Simulation summary

Within PET-MAD-S 1.6+D3(BJ) (machine-learned potential), Na4RaP2 (#166) (uniaxially strained by -1% along [1-100]) is found to have an energy relative to the unstrained cell of 0.493 meV/atom and a uniaxial stress, positive in tension of -0.636 GPa.
Within r²SCAN, Hf5Pt3 (P-4m2) (+3% uniaxial strain along [001]) (remark: without LO-TO splitting) is found to have a highest zone-center phonon frequency of 233 cm-1.
spinel MgTi2O4 (under biaxial strain of +3% in the (110) plane) was studied in GFN1-xTB (tight binding), where its volume equals 10 Å³/atom.
Within r²SCAN+SOC, Nb5Ru3 (#123) is found to have a density of states within about 0.2 eV of the Fermi level of 1.094 states/eV per atom.
MgBeZn2Te4 (#156) was studied in SevenNet-0 (machine-learned potential), where its lowest optical phonon at the zone centre (negative if imaginary) equals 32.89 cm⁻¹.
HfTa4 (#12) was studied in vdW-DF3-opt2, where its volume equals 19 Å³/atom.
Within LDA, 1T-TiS2 (P-3m1) is found to have a volume of 17 Å³/atom. As measured, TiS2 (P-3m1) has a volume of 19.14 Å³/atom (diffraction).
Within HSE06, YZrBi (I4/mmm) (on the lattice of ScZrBi) (remark: without LO-TO splitting) is found to have a highest zone-center phonon frequency of 224 cm-1.
Within r²SCAN, Zr4Si3Ge5 (#8) is found to have a density of states within about 0.4 eV of the Fermi level of 0.289 states/eV per atom, a highest zone-centre vibration of the computed cell of 364.4 cm⁻¹ and an energy of mixing from ZrSi2 and ZrGe2 in the Cmcm structure of 14.48 meV/atom.
Within r²SCAN+D3(BJ), TaTi3S4Se4 (P3m1) is found to have a lowest optical phonon at the zone centre (negative if imaginary) of 14.24 cm⁻¹.
Mg2AsSbO6 (#148) was studied in HSE06 (remark: doubtful: it includes the strain energy of another functional's geometry), where its formation energy equals -1.8 eV/atom.
Within HSE06, NbMoCN (#160) is found to have a calculated band gap of 0.0 eV.
Within PBEsol, LiCuGa2O4 (#187) is found to have a formation energy of -1.6 eV/atom.
Cu2MnSbS4 (I-42m) was studied in r²SCAN, where its net magnetic moment equals 0.5 μB/atom.
Na2UO4 (I4/mmm) was studied in PBEsol, where its lowest optical phonon at the zone centre (negative if imaginary) equals -46.99 cm⁻¹, its mean electronic relative permittivity equals 3.861, its long-wavelength refractive index (mean over directions) equals 1.965 and its birefringence (extraordinary less ordinary index) equals -0.296.
AgSb3O6 (#10) (in the unit cell of AgBi3O6) was studied in AM05, where its density of states within about 0.2 eV of the Fermi level equals 0.279 states/eV per atom.